Calculated properties

We ran PBE on Hg3Zn2Se2Te3 (R3m, rhombohedral) (uniaxial strain ∥ [11-20]: -1.2%) and found that its unit-cell edge length c is 54.92 Å, its crystallographic density D_x is 6.771 g/cc, its nearest-neighbor distance averaged over all atoms is 2.667 Å, its shortest Se nearest-neighbour distance is 2.483 Å, its d_max from Se to its first coordination shell is 2.728 Å and its strain averaged over the two transverse directions is 0.398 %. When TiGeO4 (F-43m, cubic) is calculated with rigid-ion Morse (force field) (remark: without LO-TO splitting), the highest Γ-point phonon frequency is 1039 cm-1. We ran PBE+SOC on Sn3Ge2Si (Imm2, orthorhombic) (remark: doubtful: it includes the strain energy of another functional's geometry) and found that its formation energy from the elements is 0.07 eV/atom. We ran PBE on paratellurite (tellurium dioxide) ((001) plane strained biaxially by -0.8%) and found that its ε_⊥ (normal to the (001) plane) is 0.261 %. When cubic BaZrO3 (Pm-3m) (+1.5% biaxial strain in the (001) plane) is calculated with LDA, the softest optical mode frequency at q = 0 (negative if unstable) is 81.86 cm-1 and the average ε_∞ is 4.930. Experimentally, unstrained BaZrO3 (Pm-3m) has an electronic permittivity of 4. When Zn4TeSe3 (P-43m, cubic) is calculated with PBEsol, the formation energy from the elements is -0.58 eV/atom. When In2B3N3P2 (Cm) (at 5 GPa) is calculated with r2SCAN, the computed bandgap energy is 0.84 eV. We ran PBE on HfTa2NbO8 (Imm2, orthorhombic) and found that its formation energy from the elements is -2.79 eV/atom. When SnGeSi2O8 (Pm, monoclinic) (+2% biaxial strain in (001), no Poisson relaxation) is calculated with MACE-MPA-0 (machine-learned potential), the strain energy E_s is 12.52 meV/atom and the average in-plane stress (tensile positive) is 10.10 GPa. We ran LDA on TaNb2CN2 (C2, monoclinic) ((100) plane strained biaxially by +1.2%) and found that its strain energy E_s is 6.043 meV/atom and its average in-plane stress (tensile positive) is 7.554 GPa. We ran PET-OMAD-S+D3(BJ) (machine-learned potential) on sodium iodide (Fm-3m, cubic) ((111) plane strained biaxially by +0.5%) and found that its V/N is 30.7 A^3/atom. As measured, unstrained NaI (Fm-3m) has a volume of 33.90 Å³/atom (diffraction). We ran PBEsol on SnPtTe4 (P2/m, monoclinic) ((010) plane strained biaxially by -3%) (remark: doubtful) and found that its electronic density of states near the Fermi level (within about 0.2 eV) is 0.413 states/eV per atom. When bismuth bromide (P-31m, trigonal) is calculated with PBE+D3(BJ), the total (electronic + ionic) dielectric constant is 12.0. When CdHgSSe (R3m, rhombohedral) (uniaxial strain ∥ [0001]: -1%) is calculated with r2SCAN, the strain energy E_s is 0.551 meV/atom and the uniaxial stress (tension positive) is -0.604 GPa. We ran PBE+D3(BJ) on SiPBr (Ima2, orthorhombic) (uniaxial strain ∥ [001]: +1%) and found that its strain energy E_s is 0.079 meV/atom and its uniaxial stress (tension positive) is 0.104 GPa. We ran PET-OMAD-S+D3(BJ) (machine-learned potential) on LiSbO2 (Pmma, orthorhombic) ((001) plane strained biaxially by +2%) (remark: doubtful: it relaxed to a cell whose proportions differ from the given one's by over 8%) and found that its V/N is 12.3 A^3/atom.